crystal	symmetry	experiment	functional	remark	result
orthorhombic lanthanum gallate	-	bulk modulus = 165 GPa (second-order Birch-Murnaghan fit to published V-P data)	optB88-vdW	-	bulk modulus B 162 GPa
chalcopyrite silver gallium sulfide	-	bulk modulus = 67 GPa (chalcopyrite)	LAK	-	bulk modulus B 64 GPa
trigonal Se	P3221	volume = 27.26 Å³/atom (diffraction)	GGA-PBEsol	-	V/N 24.1 Å3/atom
Co2VGa	Fm-3m	-	GGA-PBEsol	-	μ_spin(Co) 0.91 μ_B; μ_spin(V) 0.22 μ_B
akimotoite (magnesium metasilicate)	-	shear modulus = 132 GPa (akimotoite), Poisson's ratio = 0.24 (akimotoite), C11 = 472 GPa (ilmenite structure, 298 K), C12 = 168 GPa (ilmenite structure, 298 K), C13 = 70 GPa (ilmenite structure, 298 K); MgSiO3 (phase not stated): Young's modulus = 90 GPa (ceramic)	DFT-LDA	-	shear modulus of a randomly oriented polycrystal 134 GPa; effective isotropic Young modulus Y 332 GPa; isotropic Poisson's ratio 0.243; stiffness matrix element C11 462 GPa; stiffness matrix element C12 156 GPa; stiffness matrix element C13 88.4 GPa
dolomite calcium magnesium carbonate	R3̄	bulk modulus = 94.8 GPa (Voigt-Reuss-Hill average of ultrasonic constants)	revPBE+D3	-	bulk modulus B 90 GPa
nickel orthoborate	Pnnm	-	HSEsol	of the electrons alone, at long wavelengths	RI 1.92; birefringence 0.0573
sodium trititanate	P2₁/m	-	r²SCAN	-	maximum phonon frequency at Γ with the non-analytical term correction 955 cm⁻¹
lacunar spinel GaNb₄S₈	-	-	r²SCAN	-	net spin moment 0.00 μB/atom
CsCl-type LuPd	Pm3̄m	-	GGA-PBE	-	enthalpy of formation -0.91 eV atom⁻¹
Ru2Si3	Pbcn	volume = 13.45 Å³/atom (diffraction)	vdW-DF2	-	V/N 15.0 Å3/atom
Ba₆SbB₃S₁₂	P2₁/c	-	revPBE	it relaxed far from the starting structure	enthalpy of formation -1.38 eV atom⁻¹
tetragonal bismuth oxychloride	-	-	PBE+D3	the highest of several in any direction	long-wavelength LO phonon frequency ωLO 516 cm⁻¹
dysprosium vanadate	I4₁/amd	band gap = 3.65 eV (powder, diffuse reflectance)	B3LYP	4f levels left out	calculated Eg^dir 4.78 eV
cesium manganese bromide	P6₃/mmc	-	HSE	-	calculated bandgap 4.76 eV
Zn₂MoO₄(SeO₃)	P2₁	-	r²SCAN0	-	enthalpy of formation -1.62 eV atom⁻¹